MgAs2 (Pna21) by optPBE-vdW -> atomic volume 28 Å³/atom
Cd3Pt2Au (P4/mmm) by DFT-r2SCAN -> atomic volume 18 Å³/atom
Ca3GaO (Pm-3m), biaxially strained by +0.8% in the (001) plane by HSEsol (remark: doubtful: the k-mesh, or the interpolation on it, may be too coarse) -> atomic volume 22 Å³/atom
CsAcSe2 (R-3m) by DFT-PBEsol -> atomic volume 37 Å³/atom
Mg2LaHgP3 (P6_3/mmc) by r2SCAN+SOC -> atomic volume 24 Å³/atom
GaInAsSb (P3m1), +1.5% biaxial strain in the (11-20) plane by PET-MAD-S 1.6 (machine-learned potential) -> atomic volume 29 Å³/atom
Zn4SSe3 (P3m1), -1.5% biaxial strain in the (0001) plane by PET-OMAD-S (machine-learned potential) -> atomic volume 21 Å³/atom
cubic trilithium antimonide, biaxially strained by +3% in the (001) plane by SevenNet-0 (machine-learned potential) -> atomic volume 18 Å³/atom; vs experiment: unstrained Li3Sb (Fm-3m): volume = 17.64 Å³/atom (diffraction)